Calculated properties

| formula | space group | case | method | remark | net moment [μB/atom] | lab value |
|---|---|---|---|---|---|---|
| Sc₄IrCo | P4/mmm | - | BLYP | - | 0.1 | - |
| NiLi₂Mn₂O₆ | R3 | - | TM | - | 0.2 | - |
| MnB₄ | Immm | - | LDA | - | 0.1 | - |
| TaCo5 | C2/m | - | r2SCAN+rVV10 | - | 1.1 | - |
| Np₂Te₅ | P4₂/nmc | +1% axial strain in the [110] direction | HSE06 | - | 1.0 | - |
| Sc₃Mn₂IrSnGe₂ | Amm2 | +3% axial strain in the [010] direction | PBEsol | - | 0.6 | - |
| PbVF₆ | R3̄m | - | revTPSS | - | 0.1 | - |
| FePd₅Sb | P4/mmm | - | HSEsol | - | 0.0 | - |
| MnPd₂Co₃ | C2/m | - | r2SCAN+rVV10 | - | 1.7 | - |
| CrGa | Fd-3m | on the lattice of CrAl | mBEEF | - | 0.0 | - |
| Co5PtAl6 | Cmmm | - | SCAN+rVV10 | - | 0.2 | - |
| Cu₃As₂O₈ | P1̄ | -0.75% axial strain in the [100] direction | r2SCAN | not the ground state | 0.2 | - |
| NaCrSe₂ | P3̄m1 | at 3 GPa | HSE06 | - | 0.8 | NaCrSe2 (R-3m) at ambient pressure: saturation moment per atom = 0.75 μB (single crystal, in a saturating field, 2 K, SQUID magnetometry) |
| CsCl-type MnPd | - | -3% biaxial strain parallel to (111), zero out-of-plane strain | r2SCAN+SOC | not the ground state | 2.2 | - |
| GdCoAl2 | Cmmm | - | PBEsol | - | 1.8 | - |
| V₂Co₃Pd | C2 | - | PBEsol | - | 0.3 | - |
| VOCl | - | two-dimensional crystal | HSE06 | - | 0.7 | - |
| NpGa₃ | P4/mmm | +0.75% axial strain in the [110] direction | PBEsol+SOC | not the ground state | 0.0 | - |
| Rh₃Co₄Ni | Pm | [100], [010] shear strain component = +6.75% | BEEF-vdW | - | 1.1 | - |
| Fe₅Pt₄Mn | Pmmm | - | r2SCAN | - | 2.0 | - |
| Fe₂WCSn | P4/mmm | -2% (001) biaxial strain | LDA | - | 0.3 | - |
| Hf2Co6C | Fm-3m | spins alternating (111) planes | r2SCAN | - | 0.0 | - |
| HfPtVS₆ | P3̄1m | - | r2SCAN+D3(BJ) | - | 0.1 | - |
| TiCo₄Cu | F4̄3m | with the lattice vectors of TiCo₄Pt | PBEsol | doubtful | 0.7 | - |